Q: What does DFT-PBE give for orthorhombic V₂Pd₂Ag in No. 63?
A: The magnetic moment is 0.00 μB per atom.

Task: estimate the DFT-PBE result for Zr3NbTi4Si8 in Pmm2.
Answer: formation energy -0.49 eV per atom

Q: What does rigid-ion Morse (force field) give for BaCaTi2O6 in Imm2 (+2% biaxial strain in the (001) plane) (remark: doubtful)?
A: The energy relative to the unstrained cell is 10.27 meV/atom and the mean in-plane stress, positive in tension is 6.559 GPa.

Task: estimate the MACE-MPA-0 (machine-learned potential) result for anti-Ruddlesden–Popper Ca₄As₂O in No. 139 (+2% strain along [001], no Poisson relaxation) (remark: without LO-TO splitting).
Answer: highest zone-center phonon 396 cm⁻¹

Q: What does DFT-PBEsol give for Ba2MnMoO6 in Fm-3m (+1.5% biaxial strain in the (001) plane)?
A: The largest spin moment on one atom is 3.594 μB and the mean in-plane stress, positive in tension is 0.943 GPa.
In the lab, unstrained Ba2MnMoO6 (Fm-3m) shows an ordered moment of 3.87 μB (for Mn, 1.5 K, neutron powder diffraction).

Q: What does BKS (force field) give for SiO2 in P6222 (-2% biaxial strain in the (10-10) plane)?
A: The energy relative to the unstrained cell is 8.022 meV/atom and the mean in-plane stress, positive in tension is -4.650 GPa.

Q: What does SevenNet-l3i5 (machine-learned potential) give for cubic ordered Ge₀.₅Si₀.₅O₂ in No. 216?
A: The volume is 19.1 Å³ per atom.

Q: What does PET-OMat-S (machine-learned potential) give for trigonal ordered In₀.₅Ga₀.₅N in No. 156?
A: The volume is 13.9 Å³ per atom.

Q: What does DFT-PBEsol give for Pt3NiGe2Si2 in Pm?
A: The density of states within about 0.2 eV of the Fermi level is 0.299 states/eV per atom.

Q: What does PBE+D3(BJ) give for beta-gallium selenide (-2.25% biaxial strain parallel to (0001))?
A: The lattice constant a is 3.692 Å, the lattice constant c is 16.15 Å, the density is 5.182 g/cm³, the mean distance to the nearest neighbour is 2.453 Å, the shortest distance from Ga to its first shell of neighbours is 2.447 Å and the longest distance from Ga to its first shell of neighbours is 2.459 Å.
Experiment gives unstrained GaSe (P63/mmc) a = 3.749, c = 15.907 Å. Experiment gives unstrained GaSe (hexagonal, P63/mmc) a density of 5.03 g/cm³.

Q: What does DFT-r2SCAN give for orthorhombic ordered CsSnCl₁.₅Br₁.₅ in No. 25 (-2.4% biaxial strain parallel to (001))?
A: The longest distance from Br to its first shell of neighbours is 3.086 Å and the strain normal to the (001) plane is 2.276 %.

Q: What does rev-vdW-DF2 give for Ag2CuSn in Pm (-0.8% uniaxial strain along [010])?
A: The density of states within about 0.4 eV of the Fermi level is 0.258 states/eV per atom.

Task: estimate the PET-OMat-S (machine-learned potential) result for A15 trivanadium silicide (pressurized to 4 GPa).
Answer: volume 12.7 Å³ per atom
Experiment gives V3Si (Pm-3n) at ambient pressure a volume of 13.24 Å³/atom (diffraction).

Q: What does DFT (LDA) give for cubic LiNiAl₂ in No. 225 (pressurized to 2 GPa)?
A: The density of states within about 0.2 eV of the Fermi level is 0.240 states/eV per atom and the mean Fermi velocity is 9.418 10⁵ m/s.

Q: What does SevenNet-l3i5+D3(BJ) (machine-learned potential) give for tetragonal LaLuNb₂O₈ in No. 82?
A: The elastic constant C11 is 219.2 GPa, the elastic constant C12 is 121.1 GPa, the elastic constant C13 is 80.15 GPa, the elastic constant C33 is 185.7 GPa and the elastic constant C44 is 33.60 GPa.

Q: What does DFT-r2SCAN give for Ti₂CSn MAX phase?
A: The lowest optical phonon at the zone centre (negative if imaginary) is 70.54 cm⁻¹.

Q: What does DFT (LDA) give for trigonal HfSnS₃Se in No. 156?
A: The computed band gap is 0.39 eV.

Task: estimate the SCAN result for cubic RuSi₂ in No. 225 (remark: without LO-TO splitting).
Answer: highest zone-center phonon 273 cm⁻¹

Q: What does DFT-PBEsol give for hexagonal ordered Hf₀.₅Zr₀.₅N in No. 187 (+1.6% biaxial strain parallel to (0001))?
A: The volume is 11.9 Å³ per atom.

Q: What does DFT (LDA) give for diamond-cubic Ge in Fd-3m?
A: The bulk modulus is 73 GPa.
Experiment gives it a bulk modulus of 75 GPa (diamond, single crystal, adiabatic).

Q: What does PBE+D3 give for trigonal ordered CdS₀.₂₅Se₀.₅Te₀.₂₅ in No. 156 (remark: doubtful: it includes the strain energy of another functional's geometry)?
A: The formation energy is -0.56 eV per atom.

Task: estimate the revPBE result for orthorhombic CdHgZnSe₃ in No. 44.
Answer: computed band gap 0.20 eV

Task: estimate the PBE+D3(BJ) result for tetragonal Ge₂CO₂ in No. 119 (-2% biaxial strain parallel to (001)).
Answer: strain normal to the (001) plane 2.912 %

Task: estimate the SCAN result for hexagonal ordered MoS₀.₅Se₁.₅ in No. 187 (-1% biaxial strain parallel to (0001)).
Answer: hole mass (harmonic mean over directions) 1.207 m_e

Q: What does r2SCAN+D3(BJ) give for monoclinic indium monoselenide?
A: The volume is 26.9 Å³ per atom.

Q: What does PET-OMAD-S (machine-learned potential) give for rhombohedral Cs₄GaNbBr₁₂ in No. 166 (uniaxial strain ∥ [1-100]: -0.5%)?
A: The volume is 33.9 Å³ per atom.

Task: estimate the DFT-r2SCAN result for C54 RuAl₂ (uniaxial strain ∥ [100]: +1%) (remark: without LO-TO splitting).
Answer: highest zone-center phonon 473 cm⁻¹

Task: estimate the DFT-PBE result for rock-salt NbC in Fm-3m (-0.8% biaxial strain in the (001) plane) (remark: without LO-TO splitting).
Answer: highest zone-center phonon 543 cm⁻¹
In experiments on unstrained NbC (Fm-3m), the zone-centre TO phonon is 17 THz, or 567 cm⁻¹ (zone-centre optical mode, TO and LO not distinguished).

Task: estimate the SevenNet-0 (machine-learned potential) result for Hf4ZrW3C8 in Cm (-2.4% biaxial strain in the (001) plane).
Answer: energy relative to the unstrained cell 13.78 meV/atom and mean in-plane stress, positive in tension -8.101 GPa

Task: estimate the DFT-PBE result for Li2Ca4HgCd in R-3m.
Answer: volume 27.4 Å³ per atom

Q: What does DFT-PBE give for monoclinic LuNbO₄ (lutetium niobate) in No. 13?
A: The computed band gap is 3.34 eV.

Task: estimate the SevenNet-0+D3(BJ) (machine-learned potential) result for NaLaS2 in I41/amd (started as Fdd2).
Answer: energy relative to the I41/amd structure 0.000 meV/atom